Computed values

We ran r2SCAN on IrPd3Zn4 [P4/mmm, No. 123] and found that its bulk resistivity at room temperature is 6.5 uOhm cm. When Ga2Al2N3P [P3m1, No. 156] is calculated with PBEsol (remark: doubtful), the bulk resistivity at room temperature is 35.0 uOhm cm. We ran PBEsol on TiZr3Ga2 [Fmm2, No. 42] (using the HfZr3Ga2 cell parameters) and found that its bulk resistivity at room temperature is 51.4 uOhm cm. We ran r2SCAN on Mg7Zn [Fm-3m, No. 225] and found that its bulk resistivity at room temperature is 6.0 uOhm cm. We ran PBEsol on LaRuNiP2 [I-4m2, No. 119] and found that its bulk resistivity at room temperature is 120.7 uOhm cm. We ran PBEsol on RuB2-type osmium diboride (ε_biax = -2% in the (001) plane) and found that its bulk resistivity at room temperature is 19.6 uOhm cm. When unstrained OsB2 (orthorhombic, Pmmn) is measured, the resistivity is 36 μΩ cm (ceramic, 300 K, four-probe ac resistivity). When Lu3GaN [Pm-3m] is calculated with r2SCAN, the bulk resistivity at room temperature is 25.0 uOhm cm. When CaLa2Se3 [P-3m1] is calculated with r2SCAN, the bulk resistivity at room temperature is 48.0 uOhm cm. When TaTiW2 [Fm-3m, No. 225] is calculated with PBEsol, the bulk resistivity at room temperature is 10.8 uOhm cm. We ran r2SCAN on HfTiBS [P63mc] and found that its bulk resistivity at room temperature is 26.2 uOhm cm. We ran r2SCAN on YNi2B2C [I4/mmm] (-2.4% biaxial strain in the (100) plane) and found that its bulk resistivity at room temperature is 25.9 uOhm cm. Experiment gives unstrained YNi2B2C (I4/mmm) a resistivity of 36 μΩ cm (single crystal, 300 K). When ScCoC2 [P4/nmm, No. 129] is calculated with r2SCAN, the bulk resistivity at room temperature is 11.4 uOhm cm. We ran r2SCAN on BaCu2P4 [I4/mmm, No. 139] and found that its bulk resistivity at room temperature is 78.3 uOhm cm. When IrAl3 [Cmcm] is calculated with r2SCAN, the bulk resistivity at room temperature is 15.4 uOhm cm. We ran r2SCAN on MoNiGa [Imma, No. 74] and found that its bulk resistivity at room temperature is 32.5 uOhm cm. We ran r2SCAN on ZrTaSi2 [P21/m] and found that its bulk resistivity at room temperature is 35.7 uOhm cm.